r2SCAN meta-GGA run on TaSiC₂ (P3m1, #156) finished: average DOS within approximately ±0.2 eV of the Fermi level = 0.454 states/eV per atom, Fermi velocity averaged over the Fermi surface = 3.392 10⁵ m/s, Hill-averaged shear modulus GH = 112.0 GPa, isotropic Young's modulus in the Voigt–Reuss–Hill (VRH) scheme = 285.0 GPa, C11 = 394.0 GPa, C12 = 116.7 GPa
PW91 run on zinc-blende ZnSe (F4̄3m, #216), +2.25% biaxial strain parallel to (001), zero out-of-plane strain finished: CBM effective mass = 0.08 m_0; vs measured: unstrained ZnSe (F-43m): electron mass 0.13 m_e
GLLB-SC run on B1 strontium sulphide, +3% [001]/[110] shear strain (remark: doubtful) finished: CBM effective mass = 0.44 m_0
r2SCAN meta-GGA run on cubic strontium difluoride finished: volume = 16.2 Å^3/atom; vs measured: volume 15.54 Å³/atom (diffraction)
GLLB-SC run on ScAl₂N₃ (P3m1, #156), uniaxial ε_[0001] = +3%, ε⊥ = 0 finished: CBM effective mass = 1.31 m_0
DFT (PBEsol) run on ZrPtGe (F-43m), -3% uniaxial strain along [110], other dimensions held finished: calculated minimum direct energy gap = 1.686 eV
mBJ run on wurtzite boron monophosphide finished: hole effective mass (harmonic mean over directions) = 0.393 m_0
DFT (PBE) run on K3LiBr4 (Pm-3m) finished: formation energy per atom = -1.70 eV/atom